According to vdW-DF2, rock-salt ScBi has a volume of 30 Å³ per atom.
In the lab, C18H8B2N4O4 (P-1) at ambient pressure shows a volume of 11.64 Å³/atom (173 K, diffraction). According to CHGNet 0.3.0+D3(BJ) (machine-learned potential), C$_{18}$H$_{8}$B$_{2}$N$_{4}$O$_{4}$ in #2 (pressure: 1 GPa) has a volume of 10 Å³ per atom.
Experimentally, C6H2B2Cl2O4 (P-1) has a volume of 13.04 Å³/atom (100 K, diffraction). At the rVV10 level, C6H2B2Cl2O4 in P-1 shows a volume of 12 Å³ per atom.
At the MS0 level, Nb$_{2}$Sn in #139 shows a volume of 19 Å³ per atom.
At the r2SCAN+D3(BJ) level, AlGaS$_{2}$Se in #36 shows a volume of 21 Å³ per atom.
According to DFT-PBEsol, CuAlGaTe4 in P222 has a volume of 29 Å³ per atom.
According to DFT (r2SCAN), Pb$_{3}$SnTe$_{4}$ in #12 has a volume of 34 Å³ per atom.
At the DFT-PBEsol level, Cd6STeSe4 in C2/m, #12 shows a volume of 23 Å³ per atom.
At the AM05 level, In$_{3}$Sb$_{2}$As in #119 shows a volume of 33 Å³ per atom.
At the DFT (r2SCAN) level, B6NP5 in Pmm2 (+1.5% biaxial strain in the (001) plane) shows a volume of 11 Å³ per atom.
According to DFT (r2SCAN), YPtNi$_{3}$Pd in #74 has a volume of 15 Å³ per atom.
As measured, unstrained Sr2In2O5 (Ima2) has a volume of 15.46 Å³/atom (diffraction). According to SevenNet-l3i5 (machine-learned potential), brownmillerite Sr2In2O5 in Ima2 (-1.6% biaxial strain in the (100) plane) has a volume of 16 Å³ per atom.
According to DFT-PBEsol, MgCd$_{6}$S$_{7}$ in #160 (ε$_{biax}$ = +1.5% in the (0001) plane) has a volume of 25 Å³ per atom.
As measured, TaSe2 (P63/mmc) has a volume of 21.67 Å³/atom (diffraction). According to rVV10, 6R-TaSe$_{2}$ in #160 has a volume of 23 Å³ per atom.
According to LAK, PbGeS$_{2}$ in #123 has a volume of 25 Å³ per atom.
At the PET-OMAD-S (machine-learned potential) level, Sc3RuIr2Pb3 in P-62m shows a volume of 19 Å³ per atom.
Measurements on C4H8CuN2O4 (P21/c) at ambient pressure find a volume of 8.43 Å³/atom (298 K, diffraction). According to PET-OMat-S+D3(BJ) (machine-learned potential), C4H8CuN2O4 in P21/c (at 4 GPa) has a volume of 7 Å³ per atom.
At the rVV10 level, AlGa$_{3}$S$_{4}$Cl$_{4}$ in #8 shows a volume of 24 Å³ per atom.
At the r2SCAN+D3(BJ) level, HfNbSnS$_{6}$ in #163 shows a volume of 22 Å³ per atom.
Experiment gives unstrained C (R-3m) a volume of 8.74 Å³/atom (diffraction). According to optB88-vdW, rhombohedral graphite (C) in R-3m (-0.75% uniaxial strain along [11-20]) has a volume of 9 Å³ per atom.
According to DFT (r2SCAN), Ta$_{3}$W$_{3}$Ti$_{2}$ in #71 (pressure: 16 GPa) has a volume of 16 Å³ per atom.
According to PET-OMat-S (machine-learned potential), BaSrPbF$_{6}$ in #44 (uniaxial strain ∥ [100]: +2%) has a volume of 19 Å³ per atom.
According to DFT (r2SCAN), TaNb$_{3}$As$_{2}$N$_{2}$ in #8 has a volume of 14 Å³ per atom.
According to N12, Ba$_{4}$Co$_{4}$SiGe$_{3}$ in #107 (ε$_{biax}$ = +1% in the (001) plane) has a volume of 26 Å³ per atom.